Within GAM, a neutral vacancy on the Se sublattice (next to 2 Ge and 1 Sn) in a sheet of Ge6SnSe8 (pure-element reservoirs, 30-atom supercell) (remark: doubtful: it includes the strain energy of another functional's geometry) is found to have a formation energy E_f of 0.38 eV. Neutral Sn on the In site in tetragonal Zr2InSn (P4/mmm) (pure-element reservoirs, 32-atom supercell) was studied in GGA-PBEsol, where its formation energy E_f equals -0.16 eV. A neutral vacancy on the Zn sublattice (next to 3 S and 1 Se) in monoclinic ordered Cd0.4Zn0.6S0.4Se0.6 (Cm) (pure-element reservoirs, 30-atom supercell) was studied in AM05 (remark: doubtful: it includes the strain energy of another functional's geometry), where its formation energy E_f equals 3.53 eV. Within MACE-MPA-0 (machine-learned potential), O substituting for S (6-fold site) in Nb6SnS8 (P-3) (1 in 16) is found to have a ΔE_sub of -0.69 eV. tetragonal SrTaIr (P4/nmm) was studied in r2SCAN-L, where its average DOS within approximately ±0.4 eV of the Fermi level equals 0.751 states/eV per atom. Within BEEF-vdW, a (11-20)-oriented surface of trigonal LiBaInCl6 (P312) (6.6 Å thick film) is found to have a VBM depth below vacuum of 7.62 eV. Within r2SCAN meta-GGA, the (11-20) surface of CaCoNi2Ga4 (R-3m) (10.0 Å film) is found to have a work function Φ of 4.26 eV. monoclinic Au5Ag4In3 (Cm) was studied in HSE06 hybrid DFT (remark: doubtful), where its average DOS within approximately ±0.4 eV of the Fermi level equals 0.216 states/eV per atom. An In-on-Si substitution in hexagonal Sc2Co3Si (P63/mmc) (sublattice concentration 1/6) was studied in DFT-LDA, where its average DOS within approximately ±0.4 eV of the Fermi level equals 1.029 states/eV per atom. Within HISS, rhombohedral ordered Sr0.5Ca0.5LaIn2 (R-3m) is found to have an average DOS within approximately ±0.4 eV of the Fermi level of 0.515 states/eV per atom. Ti2Ta5Nb (I4/mmm) was studied in rev-vdW-DF2, where its average DOS within approximately ±0.4 eV of the Fermi level equals 1.516 states/eV per atom. The (0001) surface of rhombohedral NdOF (R-3m) (13.0 Å film) was studied in r2SCAN meta-GGA (remark: doubtful: the cell isn't fully relaxed), where its maximum site-projected spin moment equals 2.918 Bohr magnetons. Within HSE06 hybrid DFT, a (11-20)-oriented surface of rhombohedral CaCu2Al (R3m) (10.4 Å thick film) is found to have a calculated band gap of 0.00 eV. Within MGGAC, a (1 0 0)-oriented surface of orthorhombic NaO (Immm) (12.5 Å thick film) is found to have a VBM depth below vacuum of 3.44 eV. monoclinic Sc4TiO4Se4 (C2/m) was studied in MACE-MPA-0 (machine-learned potential) (remark: without LO-TO splitting), where its highest phonon wavenumber at q = 0 (without LO–TO splitting) equals 546 cm⁻¹. Within MACE-MPA-0 (machine-learned potential), an Ag-on-Ni substitution (site 1 of 2) in monoclinic Hf2ZrNi2Si3 (C2/m) (sublattice concentration 1/12) is found to have a ΔE_sub of 1.91 eV. Within GGA-PBEsol, the (11-20) surface of TiCo2Al2 (R3m) (4.1 Å film) is found to have an avg. NN distance rNN of 2.317 Å, a separation of the film's two opposite outermost atomic planes of 3.109 Å and a shortest interatomic contact of 2.165 Å. An In-on-Al substitution in tetragonal CuAlI4 (I-4) (sublattice concentration 1/5) was studied in HSE06 hybrid DFT, where its calculated largest spacing between adjacent energy levels near the Fermi level equals 3.194 eV and its calculated HOMO-LUMO gap equals 3.194 eV. A Mo-on-Nb substitution in hexagonal ZrNbAlC (P63mc) (sublattice concentration 1/8) was studied in r2SCAN+SOC (remark: doubtful: it includes the strain energy of another functional's geometry), where its ΔE_sub equals 0.88 eV. The (010) surface of CuBSSe (Cc) (3.6 Å film) was studied in PET-OMAD-S (machine-learned potential), where its γ_surf equals 0.29 J m⁻². A Ba-on-Rb substitution in rhombohedral CsRbAuCl (R3m) (sublattice concentration 1/7) was studied in r2SCAN meta-GGA, where its cell length a equals 4.828 Å, its unit-cell edge length c equals 24.83 Å, its ⟨d⟩ from the doped site to its 6 NNs equals 3.190 Å and its change in cell volume per atom equals -0.876 %. Within r2SCAN meta-GGA, the (100) surface of La3Cu (Pnma) (10.5 Å film) is found to have a work function Φ of 2.94 eV. A 2D sheet of monoclinic HfZrPtSe6 (Cm) (thickness 1 layer) was studied in r2SCAN+rVV10, where its cleaving energy equals 0.32 J m⁻². Within DFT-LDA, a (1 1 0)-oriented surface of tetragonal Zr4NiZn3 (P4/mmm) (11.5 Å thick film) is found to have a calculated band gap of 0.00 eV. A neutral vacancy on the Nb sublattice in a sheet of NbSe2I2 (pure-element reservoirs, 30-atom supercell) was studied in vdW-DF-cx (remark: doubtful: it includes the strain energy of another functional's geometry), where its formation energy E_f equals 4.11 eV. Within GGA-PBEsol, a Pb-on-Sc substitution (next to 5 Bi and 1 Sb) in monoclinic Sc4SbBi3 (P2/c) (doped with 4.17% lead) is found to have an average DOS within approximately ±0.4 eV of the Fermi level of 0.236 states/eV per atom. Br substituting for S in a sheet of TaS2 (1 in 24) was studied in r2SCAN meta-GGA, where its cell length a equals 3.410 Å, its out-of-plane distance between the outermost atoms equals 3.286 Å, its ⟨d⟩ from the doped site to its 3 NNs equals 2.866 Å and its per-atom area change ΔA/A0 equals 1.518 %. 1T-TiTe2 (P-3m1) was studied in DFT-LDA, where its average DOS within approximately ±0.4 eV of the Fermi level equals 0.567 states/eV per atom. Within HISS, tetragonal Hf2Si (I4/mcm) is found to have an average DOS within approximately ±0.2 eV of the Fermi level of 0.244 states/eV per atom. Within HISS, a (1 0 0)-oriented surface of tetragonal BeZnGe2As4 (I-4) (11.0 Å thick film) is found to have a VBM depth below vacuum of 5.66 eV. Within PET-MAD-S 1.6 (machine-learned potential), a B-on-C substitution (next to 4 W) in trigonal W2TiSiC4 (P3m1) (sublattice concentration 1/16) is found to have a ΔE_sub of 0.69 eV. Within DD-PBE0, Al2O3 (P63/mmc) is found to have a calculated largest spacing between adjacent energy levels near the Fermi level of 7.762 eV and a calculated HOMO-LUMO gap of 7.762 eV. As measured, Al2O3 (R-3c) has a band gap of 9.6 eV (XPS valence edge plus core-level electron energy loss onset).